DFT results

Q: What does r²SCAN+rVV10 give for Tl3La2YS6 (C2/m)?
A: The calculated Eg^dir is 2.28 eV and the calculated fundamental gap including spin–orbit effects is 1.96 eV.

Task: estimate the HSE06 result for Cs2KRh(CN)6 (P21/c).
Answer: calculated Eg^dir 7.16 eV and calculated fundamental gap including spin–orbit effects 7.10 eV

Task: estimate the HSE06 result for trigonal Sc₂CF₂ (P3̄m1).
Answer: calculated Eg^dir 2.38 eV and calculated fundamental gap including spin–orbit effects 1.85 eV

Q: What does HSE06 give for monoclinic Cs₂BaCu₂Cl₆ (C2/m)?
A: The calculated Eg^dir is 4.24 eV and the calculated fundamental gap including spin–orbit effects is 4.15 eV.

Task: estimate the r²SCAN result for A-type terbium(III) oxide (remark: 4f levels left out).
Answer: calculated Eg^dir 5.12 eV
Measurements on Tb2O3 (Ia-3) find a band gap of 3.8 eV (optical edge).

Task: estimate the HSE06 result for perovskite thulium nickelate (Pnma) (remark: 4f levels left out).
Answer: calculated Eg^dir 0.15 eV

Q: What does HSE06 give for RbCaUCl6 (P-31c)?
A: The calculated Eg^dir is 3.37 eV.

Task: estimate the HSE06 result for Cs3PaU2O9 (P-3m1).
Answer: calculated Eg^dir 3.86 eV